Compound, Space group, Case, Functional, Remark, Result, lab value
AlSF, No. 156, -, r²SCAN, -, calculated density 2.22 g/cc; cohesive energy 4.70 eV/atom, -
Zr5TaSb3, No. 71, -, r²SCAN, -, volume per atom 22 Å³/atom, -
BiB2Se4, P4/nnc, -, r²SCAN+rVV10, -, bulk modulus K 37 GPa, -
NiCu2Zn, P4/mmm, -, r²SCAN, -, volume per atom 11 Å³/atom, volume = 12.01 Å³/atom (diffraction)
BiNbO4, No. 15, -, r²SCAN, -, calculated density 7.69 g/cc; decomposition energy (negative if stable) 18 meV atom⁻¹; cohesive energy 5.63 eV/atom, BiNbO4 (phase not stated): density = 7.297 g/cm³ (from XRD lattice parameters)
TiGeO4, No. 13, -, r²SCANh, -, enthalpy of formation -2.6 eV/atom, -
AgMg2GaTe4, I-42m, -, r²SCAN+rVV10, -, volume per atom 32 Å³/atom, -
TaNbHg, P4/nmm, -, r²SCAN, -, enthalpy of formation 0.2 eV/atom, -
MnSiO3 clinopyroxene, -, -, r²SCAN+U, -, calculated density 3.78 g/cc, density = 3.819 g/cm³ (primitive clinopyroxene)
MoPt2, Immm, (013) surface, r²SCAN, -, γ_surf 2.4 J m⁻², -
FeNi2Zn, I4/mmm, (100) surface, r²SCAN, -, γ_surf 2.2 J m⁻², -
LaCoSi2, No. 63, -, r²SCAN, the magnetic order is undecided, total magnetic moment per atom 0.0 Bohr magnetons per atom, -
CaSiAs2, I-42d, -, HSE06+D3, -, enthalpy of formation -0.7 eV/atom, -
Ti12O23(O2), No. 8, -, HSE, -, computed electronic band gap 3.9 eV, -
Ni3Pt2Ga10, No. 166, -, r²SCAN, -, total magnetic moment per atom 0.0 Bohr magnetons per atom, -
Ni3InPbS2, No. 166, -, r²SCAN, -, enthalpy of formation -0.4 eV/atom, -